First-principles data

Formula & Symmetry & System & Functional & Theoretical band gap [eV] & experiment \\
\hline
AsBr2KSn2 & No. 187 & (11-20) surface, slab thickness = 4.2 Å & HSE06 hybrid DFT & 1.77 & - \\
O6SSeSn4 & No. 160 & - & HSE06@PBE & 2.73 & - \\
CaGaGeH & P3m1 & (11-20) surface, 4.2 Å film & PBE0@PBE & 1.68 & - \\
indium monotelluride (InTe) & No. 12 & (010) surface, slab thickness = 4.4 Å & HSE06 hybrid DFT & 1.30 & bulk InTe (tetragonal TlSe-type, I4/mcm): band gap = 0.4 eV (77 K, scanning tunnelling spectroscopy) \\
AlAs4In4P & No. 160 & (11-20) surface, slab thickness = 6.4 Å & PBE+D3 & 0.62 & - \\
Ag2HgSiTe4 & No. 121 & (100) surface, slab thickness = 9.4 Å & HSEsol & 0.88 & - \\
monoclinic zirconia & No. 14 & - & RPBE & 3.51 & band gap = 5.5 eV \\
Ti2ReRu & Fm-3m & (110) surface, 8.8 Å film & DFT (PBE) & 0.00 & - \\
SeTeW & No. 186 & isolated sheet, 3 layers thick & DFT (PBE) & 0.20 & - \\
HgSe2Zn & No. 156 & - & HSE06 hybrid DFT & 0.76 & - \\
Ge3Pd2Pt4 & No. 38 & - & DFT (PBE) & 0.00 & - \\
cotunnite-type barium hydride & - & (001) surface, slab thickness = 7.8 Å & DFT (PBE) & 2.69 & - \\
SbScSeTe2 & - & isolated sheet & HSE06 hybrid DFT & 1.67 & - \\
CaNi2Si & P63/mmc & (10-10) surface, 10.3 Å film & DFT-LDA & 0.00 & - \\
NbO8TaY2 & No. 3 & - & r2SCAN meta-GGA & 3.99 & - \\
bismuth antimonate (BiSbO4) & No. 65 & (010) surface, slab thickness = 14.9 Å & DFT (PBE) & 1.26 & - \\
GaInN2 & No. 160 & (11-20) surface, slab thickness = 10.2 Å & PW91 & 0.67 & In0.5Ga0.5N (alloy, wurtzite, P63mc): band gap = 1.75 eV (film, 295 K, optical absorption) \\
alpha-hafnium & - & (10-10) surface, slab thickness = 11.0 Å & r2SCAN meta-GGA & 0.00 & bulk Hf (P63/mmc): band gap = 0 eV (a metal, no gap) \\
hafnium titanate (HfTiO4) & No. 119 & (100) surface, slab thickness = 7.8 Å & WC & 2.97 & HfTiO4 (orthorhombic, Pbcn): optical gap = 3.42 eV (film, annealed, indirect allowed transition, XPS Hf:Ti 0.38:0.62, optical absorption) \\
zinc blende indium phosphide & - & (110) surface, slab thickness = 8.4 Å & HSE06@PBE & 1.79 & InP (F-43m): band gap = 1.3 eV (p-type) \\
Bi2Te3 & R-3m & sheet, 2 layers & LDA (VWN) & 0.50 & Bi2Te3 (R-3m): band gap = 0.1 eV (film, 2 layers, Scanning tunnelling spectroscopy) \\
Ga8S3Se5 & - & isolated sheet & HSE03 & 2.62 & - \\
CSc2Se & No. 160 & (11-20) surface, slab thickness = 9.5 Å & DFT (PBE) & 0.79 & - \\
alpha-quartz silica & - & (0001) surface, slab thickness = 9.1 Å & RPBE & 3.89 & bulk SiO2 (hexagonal, P3121): band gap = 8.9 eV (direct) \\